Calculated properties

HSE03 predicts that Ag3CoCu6Al2 [Cm] (on the lattice of Ru3CoCu6Al2) has a magnetic moment of 0.17 μB/atom.

GGA-PBEsol predicts that Mg2Sc2Li [I4/mmm] has a cell volume per atom of 21.7 Å³ per atom.

HSE06 hybrid DFT predicts that TaMoAuAl$_{5}$ [Pmm2] has a ΔH$_{f}$ of -0.36 eV/atom.

DFT-LDA gives Mg$_{2}$Ni$_{2}$Si$_{3}$ [C2/m] (-2% uniaxial deformation along [100]) a D(E) averaged from about 0.2 eV below to about 0.2 eV above E$_{F}$ of 0.293 states/eV per atom.

MACE-MPA-0 (machine-learned potential) predicts that PdAu [Imma] has a total-energy difference E − E(ordered R$\bar{3}$m) of -9.918 meV/atom.

HSE06 hybrid DFT gives Pb7STe6 [C2/m] (-0.5% biaxial strain in the (001) plane) a computed energy gap of 1.00 eV.

DFT-LDA gives Re3Si [Fm-3m] (remark: without LO-TO splitting) a highest optical phonon frequency at Γ of 248 cm-1.

BEEF-vdW gives Y$_{2}$C electride ((10$\bar{1}$0) in-plane biaxial strain of -0.75%) a cell volume per atom of 22.7 Å³ per atom. Measurements on unstrained Y2C (R-3m) find a volume of 22.71 Å³/atom (diffraction).

mBEEF gives As2 Bi1 In1 [R3m] a D(E) averaged from about 0.2 eV below to about 0.2 eV above E$_{F}$ of 0.496 states/eV per atom and a mean Fermi speed of 6.184 10⁵ m/s.

mBEEF predicts that La$_{3}$V$_{2}$O$_{7}$ [I4/mmm] (remark: not the ground state; doubtful: differences from other cells or methods may come from unequal k-meshes, smearings or other settings) has a largest on-site spin moment of 2.095 Bohr magnetons.

DFT-LDA predicts that In$_{3}$GaAs$_{2}$Sb$_{2}$ [Pmm2] (-1% uniaxial deformation along [010]) has a cell volume per atom of 29.1 Å³ per atom.

SCAN gives CdO [P63mc] a cell volume per atom of 16.4 Å³ per atom. In the lab, CdO (Fm-3m) shows a volume of 12.95 Å³/atom (diffraction).

HSE06+D3 predicts that ZrS$_{2}$ [P6$_{3}$mc] ((0001) in-plane biaxial strain of +0.5%) has a computed minimum direct band gap of 2.553 eV, a hole conductivity effective mass (directional harmonic mean) of 0.845 m_0, an elastic strain energy of 0.504 meV/atom and an average in-plane stress (σ$_{xx}$ + σ$_{yy}$)/2 (tensile > 0) of 0.781 GPa.

rigid-ion Morse (force field) predicts that ilmenite-type ZnSiO$_{3}$ [R$\bar{3}$] ((10$\bar{1}$0) in-plane biaxial strain of +1%) has a cell volume per atom of 9.2 Å³ per atom. Measurements on unstrained ZnSiO3 (C2/c) find a volume of 11.05 Å³/atom (diffraction).

MACE-MPA-0 (machine-learned potential) predicts that Mg$_{2}$Zn$_{2}$TeS$_{3}$ [Cm] has a G$_{VRH}$ of 18.46 GPa, an aggregate Young's modulus Y (VRH) of 49.58 GPa, a Poisson's ratio from the Hill-averaged bulk and shear moduli of 0.343, an aggregate compressional wave velocity V$_{P}$ of 4.698 km s⁻¹, a transverse sound velocity v$_{t}$ of the polycrystalline aggregate of 2.297 km s⁻¹ and a θ$_{D}$ from the mean sound velocity of 266.6 K.

HSE06+D3(BJ) predicts that N [P$\bar{1}$] (-0.75% uniaxial deformation along [010]) has a computed minimum direct band gap of 9.219 eV and a hole conductivity effective mass (directional harmonic mean) of 4.803 m_0. As measured, N2 (Pa-3) has an optical gap of 8.5 eV (film, 6 K, VUV absorption).

r2SCAN+D3(BJ) predicts that C$_{36}$H$_{22}$Br$_{3}$N$_{10}$ [P$\bar{1}$] has a computed energy gap of 0.19 eV.

r2SCAN meta-GGA predicts that VIrCoGa [F-43m] has a magnetic moment of 0.50 μB/atom.

DFT-LDA gives C$_{6}$H$_{6}$S$_{6}$ [P2$_{1}$/c] (+1.6% uniaxial deformation along [010]) a CBM effective mass of 1.61 m_0.

SCAN gives Mg$_{2}$La$_{3}$Sn [Cmmm] a D(E) averaged from about 0.2 eV below to about 0.2 eV above E$_{F}$ of 0.927 states/eV per atom.

PBEsol+DMFT predicts that V$_{5}$MnFe$_{4}$ [P4/mmm] has a max. long-lived d moment (PM state) of 0.989 Bohr magnetons, a maximum equal-time d-shell moment of 2.009 Bohr magnetons and a ratio of the quasiparticle effective mass to the band mass of 2.131.

PET-MAD-S 1.6 (machine-learned potential) gives Cr3B4 [Immm] (-0.8% uniaxial strain along [001]) a cell volume per atom of 7.7 Å³ per atom. In the lab, unstrained Cr3B4 (Immm) shows a volume of 8.20 Å³/atom (diffraction).

SevenNet-l3i5 (machine-learned potential) predicts that Ni2In-type CaH$_{2}$ [P6$_{3}$/mmc] (relaxed from Cmcm) has a cell volume per atom of 11.2 Å³ per atom. Experiment gives CaH2 (Pnma) a volume of 12.25 Å³/atom (150 K, diffraction).

rev-vdW-DF2 gives FeS$_{6}$F$_{2}$ [P$\bar{1}$] (antiferromagnetic order between adjacent (010) planes) a cell volume per atom of 18.6 Å³ per atom.